DFT results

GaInAs2 (Pmc21), (110) surface, 7.2 Å film by optB88-vdW → EA 4.03 eV
Hg4BiS2Cl5 (P21), Pb dopant on a Hg site (Pb_Hg) (site 2 of 4), substituted fraction x = 1/8 by GW (G0W0 from PBE) → theoretical widest band gap in the vicinity of the Fermi level 3.435 eV, theoretical gap between the highest occupied and lowest unoccupied levels 3.435 eV; vs observed: undoped Hg4BiS2Cl5 (P21): band gap = 2.52 eV (powder, diffuse reflectance)
Fr5RbH2Cl4 (Cm), middle one of the dopant pairs by hybrid DFT (HSE06) → theoretical widest band gap in the vicinity of the Fermi level 3.666 eV, theoretical gap between the highest occupied and lowest unoccupied levels 3.666 eV
TiN by TPSS → density of states within about 0.4 eV of the Fermi energy 0.411 states/eV per atom
YSbS3 (P21/m), (0 1 0) surface plane, thickness t = 12.2 Å by HISS → EA 3.18 eV
VMoC (P3m1) by SevenNet-l3i5 (machine-learned potential) → compression modulus 203 GPa
PbB4O7 (Pmn21), In dopant on a Pb site (In_Pb), substituted fraction x = 1/4 by hybrid DFT (HSE06) → theoretical widest band gap in the vicinity of the Fermi level 1.911 eV, theoretical gap between the highest occupied and lowest unoccupied levels 1.372 eV, net magnetic moment of the simulation cell (spin only) 1 μB, largest atomic spin magnetic moment 0.288 μB
ferroelectric LiTaO3, Ga dopant on a Ta site (Ga_Ta), with 25% gallium by PBEsol+SOC → theoretical widest band gap in the vicinity of the Fermi level 3.471 eV, theoretical gap between the highest occupied and lowest unoccupied levels 0.058 eV; vs observed: undoped LiTaO3 (R3c): band gap = 4.71 eV (UV absorption edge)
Li2AgBiCl6 (R3), Ti dopant on a Bi site (Ti_Bi), substituted fraction x = 1/4 by r2SCAN+rVV10 → net magnetic moment of the simulation cell (spin only) 1 μB, largest atomic spin magnetic moment 0.885 μB
TiNb2V (F-43m), (110) surface, 9.0 Å film by DFT (r2SCAN) → workfunction 4.32 eV
Ag2F5 (C2/c) by DFT (r2SCAN) (remark: doubtful: it relaxed to a cell whose proportions differ from the given one's by over 8%) → volume 14.4 Å³ per atom; vs observed: Ag2F5 (P-1): volume = 13.96 Å³/atom (diffraction)
Tl2MnCl2Br4 (I4/mmm) by HISS → theoretical bandgap 1.15 eV